Simulation summary

| compound | space group | system | theory | mean atomic volume [A^3/atom] | measured |
|---|---|---|---|---|---|
| Ta2TiGe | Cmcm | - | r2SCAN | 17 | - |
| Ga4AlP2As3 | Imm2 | -1.2% biaxial strain in the (010) plane | r2SCAN | 21 | - |
| scrutinyite-type tin(IV) oxide | - | ε_[001] = -1.2%, uniaxial | PBEsol | 12 | unstrained SnO2 (P42/mnm): volume 11.92 Å³/atom (diffraction) |
| BaSmGe2 | Cmcm | - | PBEsol | 28 | - |
| MgPb3Se2Te2 | Cmmm | - | MACE-MPA-0 (machine-learned potential) | 31 | - |
| Ta2Nb5 | I4/mmm | - | r2SCAN | 18 | - |
| Nb3MnFe2 | P4/mmm | - | PBEsol | 14 | - |
| V3Al2C2N3 | R3m | -2% biaxial strain parallel to (10-10) | r2SCAN | 8 | - |